Simulation summary

r2SCAN+SOC run on Y2BiO2 (I4/mmm), +1.5% uniaxial strain along [100] finished: mean atomic volume = 20.2 Å^3/atom
HISS run on Sr2CaLaIr (P4/mmm) finished: mean atomic volume = 40.9 Å^3/atom
PBEsol run on Cs2Rb2AuI2Cl (P2/m, #10) finished: mean atomic volume = 46.1 Å^3/atom
PBEsol run on BaSrCaFeO5 (Imm2), at 2 GPa finished: mean atomic volume = 13.3 Å^3/atom
HSE06+D3(BJ) run on Al4S4BrClI2 (P1, #1) finished: mean atomic volume = 26.4 Å^3/atom
r2SCAN+rVV10 run on W2InGaO8 (Imm2) finished: mean atomic volume = 11.2 Å^3/atom
PBEsol run on K2NaBr3 (Immm, #71) finished: mean atomic volume = 32.1 Å^3/atom
HSE06 run on BaAg2SiS2Te2 (C2, #5), biaxial ε∥ = +1.6%, (001) plane finished: mean atomic volume = 28.7 Å^3/atom
MACE-MPA-0 (machine-learned potential) run on ZnAlAsS (R3m, #160) finished: mean atomic volume = 21.9 Å^3/atom
LDA run on BaMgSeS (Pmm2) finished: mean atomic volume = 25.7 Å^3/atom
HSE06 run on RbNaMg2As2 (P4mm) finished: mean atomic volume = 27.2 Å^3/atom
MS2 run on Au7Zn (Fm-3m, #225) finished: mean atomic volume = 16.6 Å^3/atom
SCAN+rVV10 run on rhombohedral graphite (C) (R-3m, #166), biaxial ε∥ = -2.4%, (0001) plane finished: mean atomic volume = 8.3 Å^3/atom [lab value: unstrained C (R-3m): volume 8.74 Å³/atom (diffraction)]
r2SCAN+SOC run on InGaTe (P3m1, #156), under uniaxial strain of +2% in the [0001] direction finished: mean atomic volume = 27.5 Å^3/atom
LDA run on La3SbBiAs (C2/c, #15), at p = 1 GPa finished: mean atomic volume = 31.3 Å^3/atom
vdW-DF-cx run on CsAgHfF6 (P312) finished: mean atomic volume = 21.6 Å^3/atom
HSE06 run on SrCu2Al (R-3m, #166) finished: mean atomic volume = 21.7 Å^3/atom
MEAM (force field) run on Mn2Fe3 (C2/m, #12) finished: mean atomic volume = 12.0 Å^3/atom
r2SCAN+rVV10 run on NbS (P-6m2), +1% biaxial strain in the (10-10) plane finished: mean atomic volume = 15.7 Å^3/atom [lab value: unstrained NbS (P-6m2): volume 15.55 Å³/atom (diffraction)]
rVV10 run on Mg2HfZr7Zn2 (I4mm, #107), under uniaxial strain of +3% in the [001] direction finished: mean atomic volume = 22.1 Å^3/atom
r2SCAN+SOC run on InGa3AlSb5 (R3m, #160), biaxial ε∥ = +2%, (0001) plane finished: mean atomic volume = 31.2 Å^3/atom
LDA run on hcp Zn (P63/mmc, #194), initial structure: hcp finished: mean atomic volume = 13.2 Å^3/atom [lab value: volume 15.21 Å³/atom (diffraction)]
LDA run on YBiO2S (P3m1) finished: mean atomic volume = 16.6 Å^3/atom
r²SCAN run on BaHgSe2 (Amm2, #38), under uniaxial strain of +1% in the [100] direction finished: mean atomic volume = 32.0 Å^3/atom [lab value: unstrained BaHgSe2 (Pmc21): volume 30.76 Å³/atom (153 K, diffraction)]
r2SCAN+SOC run on MgHg7SSe7 (P3m1) finished: mean atomic volume = 28.4 Å^3/atom
BEEF-vdW run on RhIn2 (Fm-3m, #225) finished: mean atomic volume = 22.3 Å^3/atom
PBEsol run on Ba2MgS2Br2 (I4/mmm), -2% biaxial strain in the (100) plane finished: mean atomic volume = 27.5 Å^3/atom
rVV10 run on BN (P-6m2, #187), under uniaxial strain of +1% in the [0001] direction finished: mean atomic volume = 9.2 Å^3/atom [lab value: unstrained BN (F-43m): volume 5.91 Å³/atom (diffraction)]
r2SCAN+SOC run on YIn3 (I4/mmm, #139) finished: mean atomic volume = 25.0 Å^3/atom [lab value: YIn3 (Pm-3m): volume 24.33 Å³/atom (diffraction)]
r²SCAN run on Ba3Zn2Sb4 (C2/m, #12) finished: mean atomic volume = 33.8 Å^3/atom
PET-OMat-S (machine-learned potential) run on Li2BaAsP (I4mm) finished: mean atomic volume = 21.5 Å^3/atom
r2SCAN+D4 run on Ga2Al3P4As (Imm2) finished: mean atomic volume = 20.7 Å^3/atom